Computed values

PET-OMat-S (machine-learned potential) predicts that K2TeOF4 (Cmcm) (at 3 GPa) has an average volume per atom of 16.9 Å³ per atom. As measured, K2TeOF4 (Cmcm) at ambient pressure has a volume of 17.95 Å³/atom (diffraction).
PET-OMAD-S (machine-learned potential) gives Ni3N4 (Fd-3m) (on the lattice of Ni3O4) a B0 of 198 GPa.
r2SCAN predicts that Fe2PtNi (Cmmm) (-3% biaxial strain in the (010) plane) has a magnetic moment of 1.66 μB per atom.
WC gives Ta2CN (P4/nmm) ((100) in-plane biaxial strain of +3%, no out-of-plane cell relaxation) a mean density of states in a window of roughly ±0.2 eV centred on EF of 0.382 states/eV per atom, an energy relative to the unstrained structure of 43.63 meV per atom and an avg. in-plane stress (+ = tension) of 19.70 GPa.